monoclinic KLiZn3O4 (space group Cm, No. 8); HSE06 hybrid DFT; computed E_gap 3.33 eV
monoclinic Sr2HfSe4 (space group P2_1/m, No. 11), on the lattice of Ba2HfSe4; r2SCAN meta-GGA; computed E_gap 2.67 eV
orthorhombic Na2WF6 (space group Immm, No. 71); r²SCAN-L; computed E_gap 0.00 eV
tetragonal NbAsO5 (space group P4/nmm, No. 129); rSCAN; computed E_gap 3.91 eV
CdTe (space group P-3m1); LDA (VWN); computed E_gap 0.66 eV [experiment: CdTe (phase not stated): band gap = 1.5 eV (rounded value)]
Ca4Bi2O (space group I4/mmm), +0.5% uniaxial strain along [100]; HSE12; computed E_gap 1.71 eV
Cs2LiCoI6 (space group P-3m1); BEEF-vdW; computed E_gap 0.83 eV
Ti4O5 (space group I4/m), -1% biaxial strain in the (100) plane; HSE06 hybrid DFT; computed E_gap 0.00 eV
cubic TaFe2 (space group Fd-3m, No. 227); rev-vdW-DF2+SOC; computed E_gap 0.00 eV [experiment: TaFe2 (P63/mmc): band gap = 0 eV (metallic, no gap)]
hexagonal PbCN2 (space group P6_3/mmc, No. 194); HSEsol; computed E_gap 1.22 eV
hexagonal CeFe2Zn3 (space group P6/mmm, No. 191); PBEsol+SOC (remark: doubtful); computed E_gap 0.00 eV
CsCl-type CdO, at 3 GPa; HSE06 hybrid DFT; computed E_gap 0.00 eV [experiment: CdO (Fm-3m) at ambient pressure: optical gap = 2.5 eV (direct)]